First-principles data

Calculations on ordered Ge0.2Si0.8C (space group P3m1, #156) with r²SCAN yield a mean electron mass of 0.37 m_e.
Calculations on Ba2GaO6Ta (space group P4/mmm, #123) with PBEsol yield a shear modulus (Hill average) of 102.8 GPa, a Young's modulus (Hill average) of 254.7 GPa, an elastic constant C11 of 331.4 GPa, an elastic constant C12 of 103.3 GPa and an elastic constant C13 of 100.0 GPa.
With HSE06@PBE, we obtain for RbSO2F (rubidium fluorosulfite) (space group P2_1/m, #11) ((001)-plane biaxial strain: +2%) a theoretical smallest direct gap of 5.760 eV.
With BLYP, we obtain for C3Si7 (space group R3m, #160) ((0001)-plane biaxial strain: -0.75%) a volume of 14.6 Å³/atom.
With GFN1-xTB (tight binding), we obtain for ordered Sn0.25Si0.75 (space group P3m1, #156) (uniaxial [11-20] strain of -0.8%) (remark: without LO-TO splitting) a top optical phonon of 449 cm-1.
Calculations on CuSn3O4 (space group P4mm) (at 3 GPa) with PBE yield a lattice constant a of 5.398 Å, a lattice constant c of 4.554 Å, a density of 6.053 g/cm³, a mean distance to the nearest neighbour of 2.062 Å and a mean distance from the Cu site to its 4 nearest neighbours of 1.959 Å.
Experimentally, SnO2 (P42/mnm) has a shear modulus of 101.7 GPa and a Young's modulus of 262 GPa (single crystal, Voigt-Reuss-Hill average of ultrasonic elastic constants). With PBE, we obtain for SnO2 (stannic oxide) (space group P3_221, #154) a shear modulus (Hill average) of 6.71 GPa, a Young's modulus (Hill average) of 17.62 GPa, an elastic constant C11 of 19.96 GPa, an elastic constant C12 of 11.42 GPa and an elastic constant C13 of 10.29 GPa.
With PBEsol, we obtain for ordered Zn2Sn0.5Si0.5O4 (space group F-43m, #216) (under +1.2% shear between [110] and [001]) (remark: doubtful: the differences between the cells may be largely numerical noise or rounding) a mean electron mass of 0.24 m_e.
With MACE-MPA-0 (machine-learned potential), we obtain for Al3FePt4 (space group P3m1, #156) (remark: without LO-TO splitting) a top optical phonon of 365 cm-1.
With PBE0, we obtain for ordered W0.75Mo0.25Se1.75Te0.25 (space group Cm, #8) (under +1.12% shear between [001] and [010]) a theoretical smallest direct gap of 2.334 eV.
With MACE-MPA-0 (machine-learned potential), we obtain for TiCrN2 (space group P4/mmm) (+1.2% biaxial strain in the (110) plane) a volume of 9.0 Å³/atom.
Calculations on BaSr2Mn6O12 (space group P3) with PBE+U yield a volume of 12.2 Å³/atom.
With PET-OMat-S (machine-learned potential), we obtain for IrCu (space group P-6m2) a shear modulus (Hill average) of 80.05 GPa, a Young's modulus (Hill average) of 214.4 GPa, an elastic constant C11 of 401.5 GPa, an elastic constant C12 of 192.3 GPa, an elastic constant C13 of 124.0 GPa and an elastic constant C33 of 337.2 GPa.
With PBE+D3(BJ), we obtain for K2NaCl3 (space group I4/mmm) (-1% biaxial strain in the (001) plane) a theoretical band gap of 5.08 eV.
Calculations on ordered GaP0.5As0.25Sb0.25 (space group Amm2, #38) (uniaxial [100] strain of -3%) with PBE yield a volume of 23.3 Å³/atom.
Calculations on an ultrathin sheet of SnSO4 (stannous sulfate) (under an in-plane biaxial strain of +1%) with PBE yield an electron affinity of 3.48 eV.
With HSE06@PBE, we obtain for an ultrathin sheet of ordered Hf0.5Zr0.5O2 a theoretical smallest direct gap of 6.700 eV.
Experiment gives BaTiO3 (tetragonal, P4mm) a smallest direct gap of 3.13 eV (single crystal, 298 K, from k^2 extrapolation, optical absorption edge). With PBEsol, we obtain for BaTiO3 (space group Amm2) a theoretical smallest direct gap of 2.894 eV.
With GFN1-xTB (tight binding), we obtain for N8Si5Zr (space group I-4, #82) an elastic constant C33 of 241.9 GPa and an elastic constant C44 of 74.86 GPa.
With PBE+D3, we obtain for Na2Ba6BiSbO12 (space group R-3) a hole mass (harmonic mean over directions) of 2.543 m_e.
Calculations on MgZnO2 (space group I-42d) (+0.5% biaxial strain in the (100) plane) with PBE+D3 yield an energy relative to the unstrained cell of 0.105 meV/atom and a mean in-plane stress, positive in tension of 0.240 GPa.
Calculations on ordered Zr0.5Ti0.5Si (space group Pmmn, #59) with PET-OMAD-S (machine-learned potential) (remark: without LO-TO splitting) yield a top optical phonon of 398 cm-1.
Calculations on NiSi (nickel monosilicide) (space group Pmmn, #59) (uniaxial [010] strain of -1.2%) with MACE-MPA-0 (machine-learned potential) (remark: doubtful: it relaxed to a cell whose proportions differ from the given one's by over 8%) yield a lowest optical phonon at the zone centre (negative if imaginary) of 155.3 cm⁻¹.
Measurements on Hg4Pt (Im-3m) find a formation enthalpy of -82 kJ/mol (quoted). With r²SCAN, we obtain for Hg4Pt (space group Im-3m, #229) an energy of formation of -0.13 eV/atom.
Calculations on Pb2P2O7 (lead(II) pyrophosphate) (space group P2_1/c, #14) ((001)-plane biaxial strain: +3%) with HSE06@PBE yield a theoretical band gap of 5.19 eV.
With LDA, we obtain for SiV2 (space group P6_3/mmc, #194) a density of states within about 0.2 eV of the Fermi level of 1.135 states/eV per atom.
Calculations on SrCeO3 (strontium cerate) (space group P3m1, #156) ((0001)-plane biaxial strain: -3%) with PBE yield a volume of 15.2 Å³/atom.
With r2SCAN+rVV10, we obtain for AsMnPW (space group P3m1, #156) (remark: not the ground state) a density of states within about 0.2 eV of the Fermi level of 0.433 states/eV per atom, a mean Fermi velocity of 3.650 10⁵ m/s, a spin polarisation near the Fermi level of -13.35 % and a largest spin moment on one atom of 2.550 μB.
Calculations on Ag2CdPb (space group Fm-3m, #225) with PBEsol (remark: without LO-TO splitting) yield a top optical phonon of 99 cm-1.
Calculations on CsReS4 (space group I4_1/amd, #141) with MACE-MPA-0+D3(BJ) (machine-learned potential) yield a bulk modulus of 20 GPa.
Calculations on C2PbSi (space group P-6m2, #187) with LDA yield a volume of 17.3 Å³/atom.
With PBEsol, we obtain for Al3As2P (space group P3m1, #156) a bulk modulus of 77 GPa.